Q: What does PET-MAD-S 1.6 (machine-learned potential) give for monoclinic HgZn₃TeSe₃ (Cm)?
A: The incompressibility is 53 GPa.

Task: estimate the rev-vdW-DF2 result for a Sb-on-Ge substitution (5-fold site) in tetragonal LaIrGe₃ (I4mm) (substitution level 1/15).
Answer: DOS within ~0.4 eV of EF 0.324 states/eV per atom

Q: What does GGA-PBEsol give for monoclinic ScIn₂AlN₄ (P2/m)?
A: The lattice parameter a is 5.468 Å, the lattice constant b is 3.173 Å, the length of lattice vector c is 5.481 Å, the crystal density is 6.622 g/cc, the ⟨dNN⟩ is 2.185 Å and the cell angle beta (conventional cell) is 109.4 deg.

Task: estimate the r²SCAN result for the (110) tetragonal TiNbRu₂ surface (P4/mmm) (d_slab = 4.3 Å) (remark: doubtful: it includes the strain energy of another functional's geometry).
Answer: E_surf 2.28 J/m^2

Task: estimate the optB88-vdW result for monoclinic NaLiTaNbO₆ (C2).
Answer: enthalpy of formation -2.85 eV/atom

Q: What does r²SCAN give for the (010) orthorhombic Ga₃PAs₂ surface (Imm2) (d_slab = 6.0 Å)?
A: The E_vac − E_CBM is 4.76 eV.

Task: estimate the rev-vdW-DF2 result for a 2D slab of tetragonal ferrous selenide (P4/nmm) (1 layer thick) (remark: doubtful).
Answer: DOS within ~0.2 eV of EF 0.717 states/eV per atom

Task: estimate the GGA-PBEsol result for Na8Ti3SnO12 (C2).
Answer: mean interatomic distance between titanium and its 6 nearest neighbouring atoms 1.996 Å and mean interatomic distance between tin and its 6 nearest neighbouring atoms 2.087 Å

Task: estimate the GGA-PBEsol result for a Zn-on-Cu substitution in tetragonal Ni₆CuAl (P4/mmm) (substitution level 1/4).
Answer: substitution energy E_sub -0.65 eV

Q: What does vdW-DF2 give for monoclinic MgPb (C2/m)?
A: The DOS within ~0.2 eV of EF is 0.424 states/eV per atom and the mean Fermi speed is 9.430 10⁵ m/s.

Task: estimate the PBE0@PBE result for the (101̄1) surface of brizziite (sodium metaantimonate) (d_slab = 9.0 Å).
Answer: computed direct gap Eg,dir 4.284 eV
In experiments on bulk NaSbO3 (ilmenite, R-3), the band gap is 3.6 eV.

Q: What does RPBE give for a Bi-on-Sn substitution in triclinic Pb₂SnSe₃ (P1̄) (substitution level 1/4)?
A: The computed ε(lowest unoccupied) − ε(highest occupied) is 0.000 eV.

Q: What does revPBE give for orthorhombic calcium diiodide (Pnnm)?
A: The computed band gap is 3.60 eV.
As measured, CaI2 (P-3m1) has a band gap of 6.0 eV.

Task: estimate the GGA-PBEsol result for the (100) surface of Ga4AlPAs4 (I-4m2) (4.0 Å film).
Answer: E_vac − E_CBM 3.85 eV

Q: What does GGA-PBEsol give for rhombohedral InScGaAlO₆ (R3)?
A: The lattice parameter a is 5.127 Å and the length of lattice vector c is 13.95 Å.

Task: estimate the GGA-PBEsol result for a S-on-Br substitution in rhombohedral LiNaClBr (R3m) (1-in-7 doping, with -1.5% equibiaxial strain parallel to (0001)).
Answer: total spin moment per cell 1 μ_B and largest local spin magnetic moment μ_spin 0.770 μ_B

Task: estimate the MS2 result for an As-on-Te substitution (site 1 of 2) in orthorhombic MoSeTe (Pmn2₁) (x_As = 25%).
Answer: DOS within ~0.4 eV of EF 0.333 states/eV per atom

Q: What does LDA give for a neutral native Se interstitial in tetragonal Cu₂GaAlSe₄ (I4̄) (40-atom supercell)?
A: The maximum host-atom displacement is 1.298 Å.

Q: What does PBE+D3(BJ) give for As2Se2S (C2/m)?
A: The enthalpy of formation is -0.14 eV/atom.

Q: What does GGA-PBEsol give for the (100) surface of TiTaN (Cmmm) (3.5 Å film) (remark: doubtful: it includes the strain energy of another functional's geometry)?
A: The E_surf is 2.66 J/m^2.

Q: What does r²SCAN give for monoclinic ordered Ga₀.₄Al₀.₆As (Cm)?
A: The volume per atom is 22.8 A^3/atom.

Q: What does RPBE give for cubic ordered Mg₀.₂₅Zn₀.₇₅Te (P4̄3m)?
A: The volume per atom is 31.8 A^3/atom.

Q: What does PBE+rVV10L give for the (100) surface of HfO2 (P42/nmc) (3.6 Å film) (remark: doubtful: it includes the strain energy of another functional's geometry)?
A: The E_surf is 1.10 J/m^2.

Q: What does GGA-PBE give for the (100) surface of rutile GeO2 (P42/mnm) (6.7 Å film)?
A: The E_vac − E_CBM is 6.21 eV.

Q: What does r²SCAN give for the (110) surface of zinc-blende GaAs (F-43m) (18.4 Å film)?
A: The E_surf is 0.73 J/m^2.
Experiment gives the (110) surface of GaAs (F-43m) a surface energy of 0.87 J/m² ((110) face, fracture energy, fracture experiments).

Task: estimate the GGA-PBE result for monoclinic Cd₅HgS₃Te₂Se (Pm).
Answer: volume per atom 30.0 A^3/atom

Task: estimate the r2SCAN+SOC result for the (0001) hexagonal ThCd₃ surface (P6₃/mmc) (d_slab = 9.8 Å).
Answer: E_vac − EF 3.55 eV

Task: estimate the PBE+D3(BJ) result for an I-on-Br substitution in orthorhombic LiH₂OBr (Cmcm) (substitution level 1/8) (remark: doubtful: it includes the strain energy of another functional's geometry).
Answer: substitution energy E_sub 0.63 eV

Q: What does GGA-PBEsol give for a thin (101̄0)-oriented layer of TiReSi (thickness t ≈ 8 Å (ordered-cell indices), Mo substitution at the outermost Re sites)?
A: The E_vac − EF is 4.50 eV.

Task: estimate the r²SCAN result for a 2D slab of monoclinic germanium monophosphide (N = 2 layers).
Answer: computed direct gap Eg,dir 1.521 eV
Experiment gives bulk GeP (C2/m) a band gap of 0.9 eV.

Q: What does GGA-PBEsol give for the (0001) rhombohedral GaInO₃ surface (R3̄) (d_slab = 14.1 Å)?
A: The ⟨dNN⟩ is 1.986 Å, the slab thickness between the outermost nuclei is 12.02 Å and the min. internuclear distance is 1.918 Å.

Task: estimate the GGA-PBEsol result for monoclinic Al₂Ga₂PAs₂Sb (Cm).
Answer: volume per atom 23.5 A^3/atom